Simulation summary

| Crystal | Space group | Case | Method | Remark | Calculated smallest direct gap [eV] | expt. |
|---|---|---|---|---|---|---|
| InAs | - | film with its surfaces parallel to the (110) planes, t ≈ 9 Å, outermost As atoms replaced with Sb | WC | - | 0.726 | - |
| SiSn | F-43m | (110) surface, 12.7 Å film, hydrogen-capped | GGA-PBE | - | 1.019 | - |
| Al2SeS | P-3m1, trigonal | free-standing 2D crystal, layer count 1 | HSE06@PBE | - | 3.499 | - |
| Ge2Si3 | C2/m, monoclinic | - | HSE06@PBE | - | 1.418 | - |
| PbF4 | I4/mmm | sheet, 1 layer | PBE0@PBE | - | 5.832 | - |
| SnO2 | - | film with its surfaces parallel to the (001) planes, t ≈ 8 Å, outermost O atoms replaced with Se | HSE06+D3(BJ) | - | 1.382 | - |
| AlInPSb | R3m, rhombohedral | (11-20) facet, 4.2 Å slab | DFT-LDA | - | 1.634 | - |
| In2PSb | P3m1, trigonal | (11-20) facet, 8.7 Å slab | GGA-PBE | - | 1.104 | - |
| AlScLuN3 | Imm2, orthorhombic | (010) facet, 9.0 Å slab | HSE | - | 1.819 | - |
| Ta2O5 | C2/m, monoclinic | - | HSE06@PBE | - | 3.893 | Ta2O5 (Amm2): band gap 4.0 eV (powder, diffuse reflectance) |
| PbSn3O4 | Amm2 | - | DFT-LDA | doubtful: the gap is so narrow that the bands may be crossed or inverted | 1.486 | - |
| AlIn2As2Sb | Imm2, orthorhombic | (100) facet, 6.5 Å slab | GGA-PBE | - | 0.717 | - |